First-principles data

DFT (PBE) predicts that the niobium tungsten oxide NbWO4 (space group Pmn2_1) (under biaxial strain of +2.4% in the (001) plane) has a lattice parameter a of 2.867 angstrom, a unit cell dimension b of 10.24 angstrom, a c-axis lattice parameter of 4.847 angstrom, a mass per unit volume of 7.952 g/cm³, a nearest-neighbor distance averaged over all atoms of 2.010 angstrom and a minimum first-shell coordination distance d_min of O of 1.985 angstrom.
DFT (PBEsol) gives the indium gold oxide InAuO (space group Cmme) (under biaxial strain of -3% in the (100) plane) a lattice parameter a of 6.474 angstrom, a unit cell dimension b of 8.222 angstrom, a c-axis lattice parameter of 4.365 angstrom, a mass per unit volume of 9.371 g/cm³, a nearest-neighbor distance averaged over all atoms of 2.101 angstrom and a minimum first-shell coordination distance d_min of Au of 2.011 angstrom.
r2SCAN+rVV10 gives W2SSeTe2 (space group P3m1) (at 1 GPa) a lattice parameter a of 3.373 angstrom, a c-axis lattice parameter of 13.27 angstrom, a mass per unit volume of 9.322 g/cm³, a nearest-neighbor distance averaged over all atoms of 2.562 angstrom, a minimum first-shell coordination distance d_min of W of 2.436 angstrom and a maximum distance from W to its first-shell neighbors of 2.714 angstrom.
DFT (PBEsol) predicts that the hafnium zirconium oxide HfZrO4 (space group P-4m2) (under biaxial strain of -2% in the (001) plane) has a lattice parameter a of 3.498 angstrom, a c-axis lattice parameter of 5.204 angstrom, a mass per unit volume of 8.704 g/cm³, a nearest-neighbor distance averaged over all atoms of 2.047 angstrom, a minimum first-shell coordination distance d_min of Hf of 2.041 angstrom and a maximum distance from Hf to its first-shell neighbors of 2.041 angstrom.
DFT (PBE) predicts that MgSnSi2O7 (space group C2) has a lattice parameter a of 6.552 angstrom, a unit cell dimension b of 8.482 angstrom, a c-axis lattice parameter of 4.731 angstrom, a mass per unit volume of 4.043 g/cm³, a nearest-neighbor distance averaged over all atoms of 1.717 angstrom and a lattice parameter β (conventional cell) of 103.5 deg.
DFT (PBE) predicts that SnSi3Ge4 (space group Amm2) (under biaxial strain of -2.4% in the (010) plane) has a lattice parameter a of 3.969 angstrom, a unit cell dimension b of 8.258 angstrom, a c-axis lattice parameter of 11.26 angstrom, a mass per unit volume of 4.442 g/cm³, a nearest-neighbor distance averaged over all atoms of 2.431 angstrom and a minimum first-shell coordination distance d_min of Sn of 2.552 angstrom.
DFT (PBEsol) predicts that NbTi3O8 (space group Immm) (-1.5% biaxial strain in the (001) plane) has a lattice parameter a of 5.840 angstrom, a unit cell dimension b of 6.460 angstrom, a c-axis lattice parameter of 6.650 angstrom, a mass per unit volume of 4.825 g/cm³, a nearest-neighbor distance averaged over all atoms of 1.947 angstrom and a minimum first-shell coordination distance d_min of Ti of 1.922 angstrom.
DFT (r2SCAN) predicts that the mercury zinc selenide HgZn5Se6 (space group Pm) (under biaxial strain of +1% in the (001) plane) has a lattice parameter a of 7.118 angstrom, a unit cell dimension b of 4.099 angstrom, a c-axis lattice parameter of 9.908 angstrom, a mass per unit volume of 5.752 g/cm³, a nearest-neighbor distance averaged over all atoms of 2.471 angstrom and a minimum first-shell coordination distance d_min of Hg of 2.635 angstrom.
Experimentally, unstrained BaNiS2 (P4/nmm) has a = 4.44, c = 8.912 Å (300 K, synchrotron powder XRD). Experimentally, unstrained BaNiS2 (tetragonal, P4/nmm) has a density of 4.93 g/cm³ (single crystal, from cell volume, X-ray). DFT (PBEsol) predicts that the barium nickel sulfide BaNiS2 (space group P4/nmm) (uniaxial [110] strain of +1%) has a lattice parameter a of 4.356 angstrom, a c-axis lattice parameter of 8.746 angstrom, a mass per unit volume of 5.205 g/cm³, a nearest-neighbor distance averaged over all atoms of 2.477 angstrom, a minimum first-shell coordination distance d_min of Ba of 3.086 angstrom and a maximum distance from Ba to its first-shell neighbors of 3.618 angstrom.
DFT (PBEsol) predicts that Mg2PdZn (space group P4/mmm) (-1% uniaxial strain along [110]) has a lattice parameter a of 3.191 angstrom, a c-axis lattice parameter of 6.375 angstrom, a mass per unit volume of 5.639 g/cm³, a nearest-neighbor distance averaged over all atoms of 2.731 angstrom, a minimum first-shell coordination distance d_min of Zn of 2.805 angstrom and a maximum distance from Zn to its first-shell neighbors of 3.191 angstrom.
PBE+U predicts that Eu2SrGe3O9 (space group C2/c) has a lattice parameter a of 12.73 angstrom, a unit cell dimension b of 7.373 angstrom, a c-axis lattice parameter of 11.39 angstrom and a lattice parameter β (conventional cell) of 111.4 deg.
PBE+D3(BJ) gives the gold selenide AuSe3 (space group P4/mmm) a lattice parameter a of 2.781 angstrom, a c-axis lattice parameter of 11.12 angstrom, a mass per unit volume of 8.376 g/cm³ and a nearest-neighbor distance averaged over all atoms of 2.587 angstrom.
DFT (PBEsol) gives Si3C2Ge (space group Cm) (at 3 GPa) a lattice parameter a of 16.91 angstrom, a unit cell dimension b of 2.891 angstrom, a c-axis lattice parameter of 6.658 angstrom, a mass per unit volume of 3.918 g/cm³, a nearest-neighbor distance averaged over all atoms of 1.899 angstrom and a minimum first-shell coordination distance d_min of Si of 1.830 angstrom.
DFT (PBE) predicts that Si3C (space group R3m) (uniaxial [1-100] strain of -4.5%) has a lattice parameter a of 3.287 angstrom, a c-axis lattice parameter of 18.02 angstrom, a mass per unit volume of 2.790 g/cm³, a nearest-neighbor distance averaged over all atoms of 2.012 angstrom, a minimum first-shell coordination distance d_min of Si of 1.914 angstrom and a maximum distance from Si to its first-shell neighbors of 2.353 angstrom.
DFT (PBEsol) predicts that the tin germanide SnGe3 (space group Cm) has a lattice parameter a of 21.66 angstrom, a unit cell dimension b of 4.153 angstrom, a c-axis lattice parameter of 6.844 angstrom, a mass per unit volume of 5.448 g/cm³, a nearest-neighbor distance averaged over all atoms of 2.502 angstrom and a lattice parameter β (conventional cell) of 90.03 deg.
DFT (PBEsol) predicts that Al3P2As (space group P3m1) has a lattice parameter a of 3.916 angstrom, a c-axis lattice parameter of 9.591 angstrom, a mass per unit volume of 2.840 g/cm³ and a nearest-neighbor distance averaged over all atoms of 2.382 angstrom.
DFT (PBEsol) gives the hafnium palladium cobalt silicide HfPdCo2Si4 (space group Pm) (8 GPa) a lattice parameter a of 4.245 angstrom, a unit cell dimension b of 4.030 angstrom, a c-axis lattice parameter of 6.011 angstrom, a mass per unit volume of 8.327 g/cm³, a nearest-neighbor distance averaged over all atoms of 2.302 angstrom and an average distance from the Hf site to its 16 nearest neighbors of 2.894 angstrom.
DFT (r2SCAN) predicts that the tungsten niobium chromium nitride W2NbCrN4 (space group P3m1) (under biaxial strain of +2% in the (0001) plane) has a lattice parameter a of 2.897 angstrom, a c-axis lattice parameter of 22.23 angstrom, a mass per unit volume of 11.69 g/cm³, a nearest-neighbor distance averaged over all atoms of 2.149 angstrom, a minimum first-shell coordination distance d_min of Cr of 2.083 angstrom and a maximum distance from Cr to its first-shell neighbors of 2.119 angstrom.
DFT (PBE) gives intermetallic Ni3Hg2Ga (space group P4/mmm) (uniaxial [110] strain of +0.75%) a lattice parameter a of 2.997 angstrom, a c-axis lattice parameter of 9.838 angstrom, a mass per unit volume of 12.16 g/cm³, a nearest-neighbor distance averaged over all atoms of 2.615 angstrom, a minimum first-shell coordination distance d_min of Ga of 2.491 angstrom and a maximum distance from Ga to its first-shell neighbors of 2.505 angstrom.
DFT (PBEsol) predicts that PdNiGeSi (space group Pmn2_1) has a lattice parameter a of 3.446 angstrom, a unit cell dimension b of 5.456 angstrom, a c-axis lattice parameter of 5.914 angstrom, a mass per unit volume of 7.939 g/cm³, a nearest-neighbor distance averaged over all atoms of 2.363 angstrom and a minimum first-shell coordination distance d_min of Ge of 2.401 angstrom.
DFT (PBEsol) predicts that the palladium nickel silicide PdNi3Si4 (space group Pm) (uniaxial [001] strain of -2%) has a lattice parameter a of 5.222 angstrom, a unit cell dimension b of 3.430 angstrom, a c-axis lattice parameter of 5.558 angstrom, a mass per unit volume of 6.587 g/cm³, a nearest-neighbor distance averaged over all atoms of 2.292 angstrom and a minimum first-shell coordination distance d_min of Si of 2.232 angstrom.
In experiments on unstrained TiAs (P63/mmc), a = 3.64, c = 12.06 Å (powder). DFT (PBE) gives the titanium arsenide TiAs (space group P6_3/mmc) (under biaxial strain of +1% in the (0001) plane) a lattice parameter a of 3.687 angstrom, a c-axis lattice parameter of 11.99 angstrom, a mass per unit volume of 5.778 g/cm³, a nearest-neighbor distance averaged over all atoms of 2.577 angstrom, a minimum first-shell coordination distance d_min of As of 2.550 angstrom and a maximum distance from As to its first-shell neighbors of 2.659 angstrom.
DFT (PBEsol) predicts that intermetallic CaLaSn6 (space group P4/mmm) (under biaxial strain of -2% in the (110) plane) has a lattice parameter a of 4.704 angstrom, a c-axis lattice parameter of 9.206 angstrom, a mass per unit volume of 7.268 g/cm³, a nearest-neighbor distance averaged over all atoms of 3.261 angstrom, a minimum first-shell coordination distance d_min of Ca of 3.258 angstrom and a maximum distance from Ca to its first-shell neighbors of 3.384 angstrom.
DFT (LDA) gives the titanium niobium nitride Ti4NbN5 (space group R-3m) a lattice parameter a of 2.973 angstrom, a c-axis lattice parameter of 36.68 angstrom, a mass per unit volume of 6.289 g/cm³, a nearest-neighbor distance averaged over all atoms of 2.096 angstrom, a minimum first-shell coordination distance d_min of Ti of 2.080 angstrom and a maximum distance from Ti to its first-shell neighbors of 2.098 angstrom.
PBE+D3(BJ) gives TiSSe (space group P-3m1) (+1% uniaxial strain along [1-100]) a lattice parameter a of 3.436 angstrom, a c-axis lattice parameter of 11.38 angstrom, a mass per unit volume of 4.561 g/cm³, a nearest-neighbor distance averaged over all atoms of 2.476 angstrom, a minimum first-shell coordination distance d_min of Ti of 2.423 angstrom and a maximum distance from Ti to its first-shell neighbors of 2.536 angstrom.
When unstrained PdSe2 (distorted pyrite-type orthorhombic, Pbca) is measured, the density is 6.77 g/cm³. DFT (PBE) gives pyrite-type PdSe2 (under biaxial strain of +0.8% in the (111) plane) a lattice parameter a of 6.283 angstrom, a mass per unit volume of 7.081 g/cm³, a nearest-neighbor distance averaged over all atoms of 2.500 angstrom, a minimum first-shell coordination distance d_min of Pd of 2.621 angstrom, a maximum distance from Pd to its first-shell neighbors of 2.644 angstrom and an out-of-plane strain ε_⊥ for the (111) orientation of -0.911 %.
PBE+D3(BJ) predicts that TaWSe2Te2 (space group P-6m2) (+0.75% biaxial strain in the (0001) plane) has a lattice parameter a of 3.420 angstrom, a c-axis lattice parameter of 13.41 angstrom, a mass per unit volume of 9.512 g/cm³, a nearest-neighbor distance averaged over all atoms of 2.671 angstrom, a minimum first-shell coordination distance d_min of Te of 2.778 angstrom and a maximum distance from Te to its first-shell neighbors of 2.778 angstrom.
DFT (PBE) gives intermetallic Zn5Sn (space group R32) a lattice parameter a of 4.622 angstrom, a c-axis lattice parameter of 18.15 angstrom, a mass per unit volume of 6.611 g/cm³, a nearest-neighbor distance averaged over all atoms of 2.681 angstrom, a minimum first-shell coordination distance d_min of Sn of 2.787 angstrom and a maximum distance from Sn to its first-shell neighbors of 2.787 angstrom.
Experimentally, Li2AuSn (F-43m) at ambient pressure has a = 6.438 Å (diffraction). DFT (r2SCAN) gives Li2AuSn (space group F-43m) (at 5 GPa) a lattice parameter a of 6.338 angstrom, a mass per unit volume of 8.596 g/cm³, a nearest-neighbor distance averaged over all atoms of 2.745 angstrom and an average distance from the Sn site to its 8 nearest neighbors of 2.745 angstrom.
DFT (r2SCAN) predicts that intermetallic TaW4Mo3 (space group Cmmm) has a lattice parameter a of 3.182 angstrom, a unit cell dimension b of 4.514 angstrom, a c-axis lattice parameter of 17.93 angstrom, a mass per unit volume of 15.53 g/cm³ and a nearest-neighbor distance averaged over all atoms of 2.734 angstrom.
DFT (r2SCAN) predicts that Al2Pb (space group P-3m1) has a lattice parameter a of 3.219 angstrom, a c-axis lattice parameter of 7.428 angstrom, a mass per unit volume of 6.508 g/cm³ and a nearest-neighbor distance averaged over all atoms of 2.920 angstrom.
DFT (r2SCAN) predicts that Al5BN6 (space group R3) has a lattice parameter a of 5.234 angstrom, a c-axis lattice parameter of 14.52 angstrom, a mass per unit volume of 3.324 g/cm³ and a nearest-neighbor distance averaged over all atoms of 1.761 angstrom.